First-principles data

ordered Mg<sub>0.5</sub>Zn<sub>0.5</sub>CN<sub>2</sub> (space group R-3m, no. 166) by WC -> volume 11 Å³/atom
FeOI (space group P2/c, no. 13) by BEEF-vdW -> volume 22 Å³/atom
Ta<sub>2</sub>W<sub>4</sub>Mo (space group R-3m, no. 166), +2.4% uniaxial strain along [0001] by EAM (force field) -> volume 17 Å³/atom
GdPd<sub>2</sub>Si<sub>2</sub> (space group I4/mmm, no. 139) by r2SCAN meta-GGA -> volume 17 Å³/atom
Y<sub>2</sub>AuPd<sub>3</sub> (space group P4mm, no. 99), +1% uniaxial strain along [100] by PET-OMat-S (machine-learned potential) -> volume 20 Å³/atom
Ag<sub>3</sub>SF<sub>2</sub> (space group Immm, no. 71) by r2SCAN meta-GGA -> volume 16 Å³/atom
Ta<sub>2</sub>Au<sub>3</sub> (space group I4/mmm, no. 139) by PET-OMAD-S (machine-learned potential) -> volume 17 Å³/atom
BaV4O6 (space group P4/mmm) by SevenNet-l3i5 (machine-learned potential) -> volume 12 Å³/atom
Si2Ge3 (space group R3m), at 1.5 GPa by Tersoff (force field) -> volume 21 Å³/atom
K2CeAg2S4 (space group C2/m), ε_[001] = -4.5%, uniaxial by GGA-PBEsol -> volume 23 Å³/atom
WAl<sub>4</sub> (space group I4/m, no. 87) by r2SCAN meta-GGA -> volume 15 Å³/atom
ordered Cd<sub>0.75</sub>Hg<sub>0.25</sub>Se (space group Pmm2, no. 25) by SevenNet-l3i5 (machine-learned potential) -> volume 30 Å³/atom
Si7GeSn6 (space group Imm2), at 2 GPa by r2SCAN meta-GGA -> volume 25 Å³/atom
HfSiO<sub>4</sub> (hafnium orthosilicate) (space group Cmmm, no. 65), -1.2% biaxial strain in the (010) plane by r2SCAN meta-GGA -> volume 10 Å³/atom [experiment: unstrained HfSiO4 (I41/amd): volume = 10.73 Å³/atom (diffraction)]
Pb<sub>2</sub>CdSnSe<sub>4</sub> (space group R-3m, no. 166) by r2SCAN meta-GGA -> volume 27 Å³/atom
TiMnCo<sub>6</sub> (space group P4/mmm, no. 123), +0.5% biaxial strain in the (001) plane by GGA-PBEsol -> volume 11 Å³/atom
NaRhF6 (space group R-3) by GGA-PBEsol (remark: doubtful: the cell may not be fully relaxed) -> volume 15 Å³/atom
HgBi2 (space group P-3m1) by mBEEF -> volume 33 Å³/atom
AgSnSb (space group P3m1, no. 156), +0.5% biaxial strain in the (0001) plane by PET-OMAD-S (machine-learned potential) -> volume 24 Å³/atom
C<sub>5</sub>H<sub>9</sub>NO<sub>3</sub>S (space group P1, no. 1), at 1.5 GPa by PET-OMat-S+D3(BJ) (machine-learned potential) -> volume 8 Å³/atom [experiment: C5H9NO3S (P1) at ambient pressure: volume = 9.70 Å³/atom (298 K, diffraction)]
LaCoBi2 (space group P4/nmm) by MACE-MPA-0 (machine-learned potential) -> volume 26 Å³/atom
Mo<sub>2</sub>CoPtAl<sub>8</sub> (space group R3, no. 146), -1.5% biaxial strain in the (10-10) plane by EAM (force field) -> volume 16 Å³/atom
TiAgAl3 (space group P3m1), at 5 GPa by r2SCAN meta-GGA -> volume 17 Å³/atom
Ag<sub>7</sub>Pt (space group C2/m, no. 12) by HISS -> volume 17 Å³/atom
Nb<sub>2</sub>Co<sub>4</sub>Al<sub>3</sub> (space group P-3m1, no. 164) by r2SCAN meta-GGA (remark: doubtful) -> volume 13 Å³/atom
BeCd<sub>4</sub>S<sub>5</sub> (space group I-4, no. 82), +1.5% biaxial strain in the (001) plane by HSE06 hybrid DFT -> volume 23 Å³/atom
InGa<sub>2</sub>BSb<sub>4</sub> (space group R3m, no. 160), at 4 GPa by PET-OMAD-S (machine-learned potential) -> volume 25 Å³/atom
chalcopyrite silver indium telluride by r2SCAN meta-GGA -> volume 34 Å³/atom [experiment: volume = 33.02 Å³/atom (diffraction)]
ordered ZrW<sub>0.5</sub>Mo<sub>0.5</sub> (space group P4mm, no. 99) by GGA-PBEsol -> volume 18 Å³/atom
ordered BaMg<sub>2</sub>Si<sub>1.5</sub>Ge<sub>0.5</sub>O<sub>7</sub> (space group Pm, no. 6) by GGA-PBEsol -> volume 14 Å³/atom
K<sub>3</sub>BBi<sub>2</sub> (space group C2/c, no. 15) by PET-MAD-S 1.6 (machine-learned potential) -> volume 39 Å³/atom
Sc<sub>4</sub>C<sub>3</sub> (space group I-43d, no. 220), +1% biaxial strain in the (001) plane by HSE06 hybrid DFT -> volume 14 Å³/atom